First-principles data

Compound  Space group  Case  measured  Functional  Result
AlGaInSb₃  P3m1  -  -  DFT-PBE  lattice constant a 4.497 Å; lattice constant c 11.04 Å
As₂MoNb  P3̄m1  -  -  DFT-r2SCAN  lattice constant a 6.750 Å; lattice constant c 6.835 Å
γ′-Co₃Ta  -  -  a = 3.647 Å (α, fcc), density 12.25 g/cm³ (α, Cu3Au type, X-ray density, metastable phase, X-ray diffraction)  DFT-PBEsol  lattice constant a 3.589 Å; density 12.85 g/cm³; mean distance to the nearest neighbour 2.538 Å; shortest distance between two atoms 2.538 Å
Hf₂IrRe  Fm3̄m  -  -  DFT-PBEsol  lattice constant a 6.465 Å
Ge7Si3  Cm  -  -  DFT-PBEsol  lattice constant a 6.867 Å; lattice constant b 19.82 Å; lattice constant c 3.968 Å
ScTaO4  Cmmm  F substituting for O (next to 1 Sc and 2 Ta), under -3% of biaxial strain in the (100) plane ({110} on the underlying tetragonal axes), 1 in 16  -  DFT-PBEsol  lattice constant a 6.646 Å; lattice constant b 6.724 Å; lattice constant c 3.019 Å; mean distance from the doped site to its 3 nearest neighbours 2.147 Å; change in volume per atom -0.152 %
Al₂BLaRu₂  P4/mmm  -  a = 4.21, c = 5.661 Å (295 K, diffraction)  DFT-PBEsol  lattice constant a 4.185 Å; lattice constant c 5.623 Å
Mg2AuAgZn2  P-6m2  -  -  DFT-PBE  lattice constant a 4.533 Å; lattice constant c 5.910 Å
Nb₂O₈SrZr  C2  -  -  DFT-PBE  lattice constant a 7.140 Å; lattice constant b 11.19 Å; lattice constant c 5.119 Å; density 5.381 g/cm³; mean distance to the nearest neighbour 1.958 Å; mean distance from Sr to its 8 nearest neighbours 2.499 Å
AsB₂In₂P₃  Pm  -  -  DFT-PBEsol  lattice constant a 6.390 Å; lattice constant b 3.683 Å; lattice constant c 6.652 Å
4H-carborundum  -  B-on-Si substitution (site 2 of 2), on 1 of 16 sublattice sites  -  DFT-PBEsol  lattice constant a 3.055 Å; lattice constant c 10.04 Å; mean distance from the doped site to its 4 nearest neighbours 1.753 Å; change in volume per atom -2.036 %
Ge₃N₈Si₃  R3̄m  C-on-N substitution (next to 2 Ge and 2 Si), on 1 of 16 sublattice sites  -  DFT-r2SCAN  lattice constant a 5.674 Å; lattice constant c 13.90 Å; mean distance from the doped site to its 4 nearest neighbours 1.951 Å; change in volume per atom 1.084 %